Calculated properties

| Crystal | Symmetry | System | Theory | Remark | top zone-centre optical mode [cm⁻¹] | experiment |
|---|---|---|---|---|---|---|
| Zn₂SSe | #156 | - | DFT (r2SCAN) | without LO-TO splitting | 301 | - |
| GaP (gallium phosphide) | - | lattice parameters set to InP values | DFT-PBE | without LO-TO splitting | 250 | unstrained GaP (zinc blende, F-43m): highest zone-centre phonon = 367 cm⁻¹ (Raman spectroscopy) |
| ZrCuTlN₂ | #115 | - | PET-OMat-S (machine-learned potential) | without LO-TO splitting | 494 | - |
| Heusler AlRu₂Nb | - | - | DFT-PBE | without LO-TO splitting | 296 | - |